| Crystal | Space group | Case | Functional | Volume [Å³ per atom] | expt. |
|---|---|---|---|---|---|
| Cd$_{2}$I$_{3}$Cl | R$\bar{3}$m, rhombohedral | -0.8% biaxial strain in the (0001) plane | vdW-DF-cx | 33 | - |
| Cd$_{3}$HgSTe$_{3}$ | Pm, monoclinic | - | RPBE | 34 | - |
| CsPbCl$_{3}$ | I4/mcm, tetragonal | - | PBE | 37 | CsPbCl3 (Pm-3m): volume = 35.22 Å³/atom (diffraction) |
| YAlN$_{2}$ | R$\bar{3}$m, rhombohedral | - | PBEsol | 11 | - |